Calculated properties

| Crystal | Space group | System | Functional | Remark | Result | experiment |
|---|---|---|---|---|---|---|
| calcite-type CrBO₃ | - | P on the O site (P_O), 1 out of 24 | MS2 | - | calculated largest E_g near the Fermi energy 1.745 eV; calculated HOMO-LUMO gap 1.745 eV | - |
| HfZrSnSe₆ | P3m1, trigonal | Br on the Se site (Br_Se) (site 1 of 6), 1 out of 24 | r²SCAN | - | calculated largest E_g near the Fermi energy 0.339 eV; calculated HOMO-LUMO gap 0.000 eV | - |
| WSe₂ | - | ultrathin sheet | HSE03 | - | calculated largest E_g near the Fermi energy 2.057 eV; calculated HOMO-LUMO gap 2.057 eV | - |
| GeSiN₂O | Cm, monoclinic | -1.5% biaxial strain in the (001) plane, indexed on the ordered cell | r²SCAN | - | calculated largest E_g near the Fermi energy 4.267 eV; calculated HOMO-LUMO gap 4.267 eV | - |
| Sn2S3Se | P3m1 | - | PBE0 | - | calculated largest E_g near the Fermi energy 1.930 eV; calculated HOMO-LUMO gap 1.930 eV | - |
| GaAlN2 | R3m | neutral N vacancy (next to 3 Al and 1 Ga), 28-atom cell | r²SCAN | - | calculated largest E_g near the Fermi energy 2.530 eV; calculated HOMO-LUMO gap 0.491 eV | - |
| Sc5InN6 | P-3m1 | - | LDA | - | calculated largest E_g near the Fermi energy 0.209 eV; calculated HOMO-LUMO gap 0.209 eV | - |
| ordered Sc₀.₅In₀.₅N | R3̄m, rhombohedral | +1.6% biaxial strain in the (0001) plane ({111} of the parent cubic lattice) | HSE06 | - | calculated largest E_g near the Fermi energy 3.216 eV; calculated HOMO-LUMO gap 3.216 eV | - |
| gamma-Ge3N4 | Fd-3m | O substituting for N, 1 in 16 | PBE+D3(BJ) | - | calculated largest E_g near the Fermi energy 1.676 eV; calculated HOMO-LUMO gap 0.000 eV | - |
| zinc-blende SnC | - | N on the C site (N_C), 6.25% N doping | GGA-PBE | - | calculated largest E_g near the Fermi energy 0.753 eV; calculated HOMO-LUMO gap 0.000 eV | - |
| YAl₃O₆ | R3, rhombohedral | neutral H interstitial (Hᵢ), 40-atom supercell | LDA | - | calculated largest E_g near the Fermi energy 2.881 eV; calculated HOMO-LUMO gap 0.000 eV | - |
| MoSSe | Pnma, orthorhombic | neutral missing S atom (v_S), 24-atom supercell | HSE06@PBE | - | calculated largest E_g near the Fermi energy 0.703 eV; calculated HOMO-LUMO gap 0.703 eV | MoSSe (P3m1): band gap 1.96 eV (film, 1 layer, 13 K, scanning tunnelling spectroscopy) |
| MgLu2S4 | I41/amd | - | PBE0 | - | calculated largest E_g near the Fermi energy 3.648 eV; calculated HOMO-LUMO gap 3.648 eV | - |
| MgI₂ | - | Cu on the Mg site (Cu_Mg) in a sheet, 1 out of 12 | HSE06+D3(BJ) | - | calculated largest E_g near the Fermi energy 3.210 eV; calculated HOMO-LUMO gap 0.988 eV; net spin magnetization integrated over the cell 1 μB; largest local magnetic moment (spin contribution) 0.462 μB | - |
| ordered Ga₀.₂₅Al₀.₇₅N | P4̄2m, tetragonal | at a (001) biaxial strain of -3% | PBE0@PBE | - | calculated largest E_g near the Fermi energy 5.122 eV; calculated HOMO-LUMO gap 5.122 eV | Ga0.25Al0.75N (alloy, wurtzite, P63mc): band gap 5.25 eV (film, 300 K, deep-UV photoluminescence) |
| AsSbSTe₂ | R3m, rhombohedral | - | revTPSS | doubtful: the k-points may have missed a band edge, or a crossing of bands | calculated largest E_g near the Fermi energy 0.218 eV; calculated HOMO-LUMO gap 0.218 eV | - |